Simulation summary

Within DFT-HSE06, Pt substituting for Cu in wurtzite-stannite Cu2ZnGeS4 [Pmn21] (1 in 8) (remark: doubtful) is found to have a calculated largest Eg near the Fermi energy of 1.039 eV. In the lab, undoped Cu2ZnGeS4 (wurtz-stannite, Pmn21) shows a band gap of 2.02 eV (300 K, indirect, average or recommended value).

Within DFT-r2SCAN, a neutral K-site vacancy (site 1 of 2) in K2NaSbCl6 [R3, rhombohedral] (30-atom supercell) is found to have a calculated largest Eg near the Fermi energy of 3.024 eV and a calculated E_gap (HOMO-LUMO) of 0.377 eV.

A neutral Cu-site vacancy in La4Cu4O4SSe3 [P4mm, tetragonal] (32-atom supercell) was studied in DFT-HSE06, where its calculated largest Eg near the Fermi energy equals 2.735 eV and its calculated E_gap (HOMO-LUMO) equals 0.000 eV.

antiferrodistortive SrTiO3 was studied in SOGGA, where its calculated largest Eg near the Fermi energy equals 1.920 eV and its calculated E_gap (HOMO-LUMO) equals 1.920 eV. Experiment gives it a band gap of 3.25 eV (perovskite, single crystal, 8 K, time-gated photoluminescence).

Within rMS-RPBEl, a neutral F-site vacancy (site 3 of 4) in BaBr2F8 [I-4, tetragonal] (44-atom supercell) is found to have a calculated largest Eg near the Fermi energy of 2.062 eV and a calculated E_gap (HOMO-LUMO) of 1.414 eV.

Within DFT-r2SCAN, a neutral Tl vacancy in TlZnCl3 [C2/m] (30-atom cell) is found to have a calculated largest Eg near the Fermi energy of 3.949 eV and a calculated E_gap (HOMO-LUMO) of 0.323 eV.

Within DFT-HSE06, BaTa2O6 [P4/mmm, tetragonal] is found to have a calculated largest Eg near the Fermi energy of 3.655 eV and a calculated E_gap (HOMO-LUMO) of 3.655 eV. Measurements on BaTa2O6 (orthorhombic) find a band gap of 4.1 eV.

Within DFT-HSE06, Te-site S (site 2 of 4) in GeBi4Te7 [P-3m1, trigonal] (site fraction 1/21) is found to have a calculated largest Eg near the Fermi energy of 0.924 eV and a calculated E_gap (HOMO-LUMO) of 0.924 eV. Experimentally, undoped GeBi4Te7 (P-3m1) has a band gap of 0.21 eV (powder, temperature dependence of resistivity in the intrinsic region).

S-site Se (next to 4 Cd) in BeCd4S5 [I-4, tetragonal] (site fraction 1/15) was studied in DFT-r2SCAN, where its calculated largest Eg near the Fermi energy equals 1.976 eV and its calculated E_gap (HOMO-LUMO) equals 1.976 eV.

Within DFT-HSE06, Sn-site Pb (site 3 of 3) in ordered Sn0.25Si0.25Ge0.5 [Pmm2, orthorhombic] (doped with 12.5% lead) is found to have a calculated largest Eg near the Fermi energy of 0.267 eV and a calculated E_gap (HOMO-LUMO) of 0.267 eV.

Within rev-vdW-DF2, K substituting for Cs in CsRb3Cu2P2 [Pm] (1 in 4) is found to have a calculated largest Eg near the Fermi energy of 0.968 eV and a calculated E_gap (HOMO-LUMO) of 0.968 eV.

Within DFT-HSE06, Te substituting for Sc in wolframite-type ScTaO4 [P2/c] (1 in 8) is found to have a calculated largest Eg near the Fermi energy of 2.440 eV, a calculated E_gap (HOMO-LUMO) of 1.760 eV, a net magnetic moment of the simulation cell (spin only) of 1 μ_B and a largest single-site spin moment (m_max) of 0.263 μ_B.

A neutral O-site vacancy (3-fold site) in CuSO3 [C2/m, monoclinic] (30-atom supercell) was studied in DFT (LDA), where its calculated largest Eg near the Fermi energy equals 2.293 eV and its calculated E_gap (HOMO-LUMO) equals 0.000 eV.

Se-site Te in a sheet of MgPSe3 (site fraction 1/24) was studied in DFT-HSE06, where its calculated largest Eg near the Fermi energy equals 2.915 eV and its calculated E_gap (HOMO-LUMO) equals 2.915 eV.

Mg-site Ni in MgCN2 [R-3m, rhombohedral] (site fraction 1/16) was studied in AM05 (remark: doubtful), where its calculated largest Eg near the Fermi energy equals 1.974 eV.

Within vdW-DF2, Ge-site Pd in CdGeP2 chalcopyrite (doped with 6.25% palladium) (remark: doubtful: the moment doesn't fit the electron count, so bands are partly filled on this k-mesh) is found to have a calculated largest Eg near the Fermi energy of 0.270 eV and a calculated E_gap (HOMO-LUMO) of 0.000 eV. In experiments on undoped CdGeP2 (I-42d), the band gap is 1.8 eV.

Within PBE0, S-site Bi (4-fold site) in AgAlS2 [P3m1, trigonal] (doped with 5.56% bismuth) is found to have a calculated largest Eg near the Fermi energy of 0.750 eV, a calculated E_gap (HOMO-LUMO) of 0.000 eV and a largest single-site spin moment (m_max) of 0.306 μ_B. In experiments on AgAlS2 (I-42d), the band gap is 3.19 eV (the energy of the direct band-edge exciton, at 300 K, by thermoreflectance spectroscopy, on a single crystal).

Within DFT-HSE06, a neutral Os interstitial in NbOsSb [F-43m, cubic] (24-atom supercell) (remark: doubtful: the moment doesn't fit the electron count, so bands are partly filled on this k-mesh) is found to have a calculated largest Eg near the Fermi energy of 0.722 eV, a calculated E_gap (HOMO-LUMO) of 0.000 eV, a net magnetic moment of the simulation cell (spin only) of 1.25 μ_B and a largest single-site spin moment (m_max) of 0.216 μ_B.

Within DFT-HSE06, a neutral N vacancy (site 7 of 7) in Ga4Al4N7P [Cm] (32-atom cell) is found to have a calculated largest Eg near the Fermi energy of 0.273 eV, a calculated E_gap (HOMO-LUMO) of 0.273 eV, a net magnetic moment of the simulation cell (spin only) of 1 μ_B and a largest single-site spin moment (m_max) of 0.102 μ_B.

Ga5Al3P5As3 [P1] was studied in CAM-B3LYP, where its calculated largest Eg near the Fermi energy equals 3.805 eV and its calculated E_gap (HOMO-LUMO) equals 3.805 eV.

Ba-site La in BaCoSO [P2_1/m, monoclinic] (site fraction 1/8) was studied in r²SCANh, where its calculated largest Eg near the Fermi energy equals 1.562 eV, its calculated E_gap (HOMO-LUMO) equals 1.562 eV, its net magnetic moment of the simulation cell (spin only) equals 1 μ_B and its largest single-site spin moment (m_max) equals 2.417 μ_B. Experiment gives undoped BaCoSO (Cmcm) a band gap of 1.3 eV (single crystal, 295 K, optical conductivity from reflectance).

Within r²SCAN0, Pb3O4 [Pbam] is found to have a calculated largest Eg near the Fermi energy of 2.790 eV and a calculated E_gap (HOMO-LUMO) of 2.790 eV. In the lab, Pb3O4 (P42/mbc) shows a band gap of 2.1 eV (diffuse reflectance spectroscopy).

Within DFT-r2SCAN, a neutral Cs-site vacancy in Cs2CuMnCl6 [I4/mmm, tetragonal] (30-atom supercell) is found to have a calculated largest Eg near the Fermi energy of 1.191 eV and a calculated E_gap (HOMO-LUMO) of 0.000 eV.

Within DFT-HSE06, K2ZnGe2O6 [C222_1, orthorhombic] is found to have a calculated largest Eg near the Fermi energy of 4.764 eV and a calculated E_gap (HOMO-LUMO) of 4.764 eV.

Within PBE0, Sr-site Ru (17-fold site) in monoclinic Sr2SiO4 (site fraction 1/8) is found to have a calculated largest Eg near the Fermi energy of 3.491 eV, a calculated E_gap (HOMO-LUMO) of 3.491 eV, a net magnetic moment of the simulation cell (spin only) of 4 μ_B and a largest single-site spin moment (m_max) of 3.332 μ_B.

4H-SnS2 was studied in MS-PBEl, where its calculated largest Eg near the Fermi energy equals 1.792 eV and its calculated E_gap (HOMO-LUMO) equals 1.792 eV. Measurements on SnS2 (P63mc) find a band gap of 2.22 eV (4-layer polytype, optical absorption).

Within DFT-HSE06, Rb3TeF [Pm-3m, cubic] is found to have a calculated largest Eg near the Fermi energy of 3.035 eV and a calculated E_gap (HOMO-LUMO) of 3.035 eV.

Within DFT-HSE06, LaSe2 [Pma2] is found to have a calculated largest Eg near the Fermi energy of 0.627 eV and a calculated E_gap (HOMO-LUMO) of 0.627 eV. Measurements on LaSe2 (P21/c) find a band gap of 1.06 eV (film, optical transmission).

A neutral Sn interstitial in Cs2SnZn2Te4 [P-1, triclinic] (27-atom supercell) was studied in r²SCAN-L, where its calculated largest Eg near the Fermi energy equals 0.361 eV and its calculated E_gap (HOMO-LUMO) equals 0.361 eV.

Within DFT-HSE06, Ga-site Al (site 3 of 3) in ordered In0.125Ga0.875Sb [Fmm2, orthorhombic] (doped with 14.3% aluminum) is found to have a calculated largest Eg near the Fermi energy of 0.781 eV and a calculated E_gap (HOMO-LUMO) of 0.781 eV.

Within DD-PBE0, a neutral Sn-site vacancy in SnAl2O4 [Ama2, orthorhombic] (42-atom supercell) (remark: doubtful) is found to have a calculated largest Eg near the Fermi energy of 2.994 eV.

Al substituting for Zn (site 4 of 5) in MgZn5S3Se3 [Cm] (1 in 15) was studied in WC, where its calculated largest Eg near the Fermi energy equals 1.699 eV and its calculated E_gap (HOMO-LUMO) equals 0.000 eV.